According to PET-OMat-S (machine-learned potential), ScInYGaN4 (P2/m) has an atomic volume of 12.5 Å³/atom.
According to r²SCAN, Pb2ZrNbO6 (P4mm) has an atomic volume of 14.2 Å³/atom.
According to revTPSS, TaNb2AsO10 (Pm) has an atomic volume of 16.4 Å³/atom.
At the PBEsol level, CsCl-type TlI (Pm-3m) shows an atomic volume of 35.4 Å³/atom. When TlI (Pm-3m) is measured, the volume is 36.99 Å³/atom (diffraction).
According to LDA, ZrTi3Si2Ge2 (Pmm2) (at 4 GPa) has an atomic volume of 14.9 Å³/atom.
At the PBE level, Ge3Si5 (Pm) (uniaxially strained by -0.8% along [100]) shows an atomic volume of 21.5 Å³/atom.
According to PET-OMAD-S (machine-learned potential), ZrTaTi2Si4 (Pmmm) has an atomic volume of 15.4 Å³/atom.
At the PBEsol level, CuZn6O7 (R3m) shows an atomic volume of 11.7 Å³/atom.
According to PBEsol+U, CdZn4SSe4 (Imm2) has an atomic volume of 22.2 Å³/atom.
According to CHGNet 0.3.0 (machine-learned potential), NaMgBO3 (C2/c) (+0.5% uniaxial strain along [100]) has an atomic volume of 10.4 Å³/atom. Experimentally, unstrained NaMgBO3 (C2/c) has a volume of 10.02 Å³/atom (295 K, diffraction).
At the PBEsol level, CeMg2 Laves phase shows an atomic volume of 25.6 Å³/atom.
At the PBEsol level, CSi3O8 (C2/m) shows an atomic volume of 7.7 Å³/atom.
At the PBEsol level, TaNb3S8 (P2/m) (biaxial ε∥ = -0.75%, (001) plane) shows an atomic volume of 18.8 Å³/atom.
According to r²SCAN, AuAg9InSn (P4mm) (uniaxially strained by -2% along [001]) has an atomic volume of 18.1 Å³/atom.
According to PET-MAD-S 1.6 (machine-learned potential), hexagonal α-Al2S3 (biaxial ε∥ = +1%, (0001) plane) has an atomic volume of 21.6 Å³/atom.
At the rigid-ion Morse (force field) level, SnO2 (I4/m) (uniaxially strained by -1.6% along [001]) shows an atomic volume of 14.9 Å³/atom. In experiments on unstrained SnO2 (P42/mnm), the volume is 11.91 Å³/atom (diffraction).